lead(IV) fluoride (PbF₄) (space group No. 98)
functional: PBE
volume: 31.9 Å³/atom
experiment: PbF4 (I4/mmm): volume = 14.48 Å³/atom (diffraction)

wurtzite beryllia (space group No. 186)
functional: r2SCAN
volume: 6.8 Å³/atom
experiment: volume = 6.90 Å³/atom (diffraction)